Computed values

CaGe4O9 (C2, monoclinic), +1% biaxial strain in the (010) plane by r²SCAN → atomic volume 12.2 Å3/atom
CaO2 (calcium dioxide) (Pna21, orthorhombic) by HSE → atomic volume 12.5 Å3/atom
Ni5Sb (Cmmm, orthorhombic) by optB88-vdW → atomic volume 12.4 Å3/atom
Sr3CaSiGeO8 (C2, monoclinic) by HISS → atomic volume 14.9 Å3/atom
In6P3AsSb2 (P3m1, trigonal) by PET-OMat-S (machine-learned potential) → atomic volume 30.2 Å3/atom
Nb4Ni (Fmmm, orthorhombic) by HSE → atomic volume 16.3 Å3/atom
CoMnO3 (R3, rhombohedral) by SOGGA → atomic volume 8.6 Å3/atom
YIn4N5 (I-4m2, tetragonal) by HSE → atomic volume 16.0 Å3/atom
LaCd5 (P6/mmm) by HSE → atomic volume 24.6 Å3/atom
wurtzite magnesia by r²SCAN → atomic volume 11.7 Å3/atom; vs measured: MgO (Fm-3m): volume = 9.34 Å³/atom (diffraction)
NiCuTe (F-43m), -2% biaxial strain in the (001) plane by LDA → atomic volume 15.8 Å3/atom
LuScAu2O6 (P2/m, monoclinic) by LDA → atomic volume 13.0 Å3/atom